PaCsSe₃ [Pm3̄m, #221]; r2SCAN+rVV10; volume per atom: 33.2 A^3/atom
Rh₃MnGe₂ [P6₃/mmc, #194]; r²SCAN; volume per atom: 14.5 A^3/atom
Ti₂InKO₆ [C2/c, #15]; r²SCAN; volume per atom: 14.4 A^3/atom
HfFeIrIn [F-43m]; r²SCAN; volume per atom: 16.6 A^3/atom
CuMg₂ [I4/mcm, #140]; r²SCAN; volume per atom: 17.8 A^3/atom; vs measured: CuMg2 (Fddd): volume 18.22 Å³/atom (diffraction)
NpCeKS₄ [Imma, #74]; r2SCAN+rVV10; volume per atom: 30.5 A^3/atom
AlHf₄C₂Sb [P6̄m2, #187]; r²SCAN; volume per atom: 16.9 A^3/atom
HgSnBi2 [P4/mmm]; r2SCAN+rVV10; volume per atom: 28.2 A^3/atom
Sc₄Sb₃Se [Cmmm, #65]; r²SCAN; volume per atom: 24.2 A^3/atom
Tl6TeS2 [P31m]; r2SCAN+rVV10; volume per atom: 30.7 A^3/atom
Ga₄CuBa₄ [P4₂/nmc, #137]; r²SCAN; volume per atom: 32.0 A^3/atom
YBaB₁₂ [P4/mmm, #123]; r²SCAN; volume per atom: 10.4 A^3/atom
Al₂Pt₉Sb [P4/mmm, #123]; r²SCAN; volume per atom: 15.3 A^3/atom
AlSc₂Y [Immm, #71]; r²SCAN; volume per atom: 24.3 A^3/atom
FeIr2Al4 [R-3m]; r²SCAN; volume per atom: 14.6 A^3/atom
IrSb₂O₆ [P4₂/mnm, #136]; r²SCAN; volume per atom: 12.1 A^3/atom
TlCeCr2O8 [C2/m]; r2SCAN+U; volume per atom: 18.3 A^3/atom
InNiSr₃O₆ [C2/c, #15]; r2SCAN+U; volume per atom: 13.6 A^3/atom
Ni₃Mg [R3̄m, #166]; r²SCAN; volume per atom: 12.6 A^3/atom
Pd₅Ba₂P [I4mm, #107]; r²SCAN; volume per atom: 22.5 A^3/atom
WO₂Cl₂ [Pmc2₁, #26]; r2SCAN+rVV10; volume per atom: 23.5 A^3/atom
Sn₂Pd₂₁P₆ [Fm3̄m, #225]; r²SCAN; volume per atom: 15.1 A^3/atom
PuRhInO₆ [P3̄1c, #163]; r²SCAN; volume per atom: 12.4 A^3/atom
Pd₃NiTi₂ZrAs₄ [Pm, #6]; r²SCAN; volume per atom: 16.6 A^3/atom